{"compound": "Li2YBiTe4 (lithium yttrium bismuth telluride)", "space_group": "P2/m", "method": "DD-RSH-CAM", "calculated widest DOS gap near the Fermi level E_F [eV]": 1.895, "calculated HOMO-LUMO energy gap ΔE_HL [eV]": 1.895}
{"compound": "akimotoite (MgSiO3)", "space_group": "R-3", "system": "Cr substituting for Mg, 1 in 8", "method": "HSE06", "remark": "doubtful", "calculated widest DOS gap near the Fermi level E_F [eV]": 3.420, "lab value": "undoped MgSiO3 (enstatite, Pbca): band gap 8.8 eV (300 K, normal-incidence specular reflectance)"}
{"compound": "Br1 Cu1 I3 In1", "space_group": "P1", "system": "Ga_In center, site fraction 1/5", "method": "LDA", "calculated widest DOS gap near the Fermi level E_F [eV]": 1.369, "calculated HOMO-LUMO energy gap ΔE_HL [eV]": 1.369}
{"compound": "BaMg2Sb2 (barium magnesium antimonide)", "space_group": "I4/mmm", "method": "r2SCAN+D4", "calculated widest DOS gap near the Fermi level E_F [eV]": 0.724, "calculated HOMO-LUMO energy gap ΔE_HL [eV]": 0.724}
{"compound": "Hf3 O8 Si1", "space_group": "P-43m", "system": "Ge_Si center, site fraction 1/4", "method": "HISS", "calculated widest DOS gap near the Fermi level E_F [eV]": 6.905, "calculated HOMO-LUMO energy gap ΔE_HL [eV]": 6.905}
{"compound": "ordered Zr0.6Ti0.4S2", "space_group": "P-1", "method": "vdW-DF-cx", "calculated widest DOS gap near the Fermi level E_F [eV]": 0.376, "calculated HOMO-LUMO energy gap ΔE_HL [eV]": 0.376}
{"compound": "Al2 Ge2 O8 Sr1", "space_group": "P-3", "method": "HSE06", "calculated widest DOS gap near the Fermi level E_F [eV]": 5.729, "calculated HOMO-LUMO energy gap ΔE_HL [eV]": 5.729}
{"compound": "lithium triniobate", "space_group": "P2_1/m", "method": "HSE06", "calculated widest DOS gap near the Fermi level E_F [eV]": 4.147, "calculated HOMO-LUMO energy gap ΔE_HL [eV]": 4.147, "lab value": "LiNb3O8 (P21/c): band gap 3.89 eV (powder, optical absorption edge)"}
{"compound": "Cd5ZnS5Te", "space_group": "Cm", "method": "mTASK", "calculated widest DOS gap near the Fermi level E_F [eV]": 2.151, "calculated HOMO-LUMO energy gap ΔE_HL [eV]": 2.151}
{"compound": "NaBiHf2O6 (sodium bismuth hafnium oxide)", "space_group": "C2/m", "system": "Nb_Hf center, site fraction 1/6", "method": "r²SCAN", "calculated widest DOS gap near the Fermi level E_F [eV]": 2.615, "calculated HOMO-LUMO energy gap ΔE_HL [eV]": 0.998}
{"compound": "ScIn4Ga3N8 (scandium indium gallium nitride)", "space_group": "Cm", "system": "Zn_In center (site 2 of 4), site fraction 1/8", "method": "PBEsol", "calculated widest DOS gap near the Fermi level E_F [eV]": 0.719, "calculated HOMO-LUMO energy gap ΔE_HL [eV]": 0.000}
{"compound": "tetragonal barium tungstate", "system": "Cu_W center, site fraction 1/4", "method": "r²SCAN", "calculated widest DOS gap near the Fermi level E_F [eV]": 2.783, "calculated HOMO-LUMO energy gap ΔE_HL [eV]": 0.346}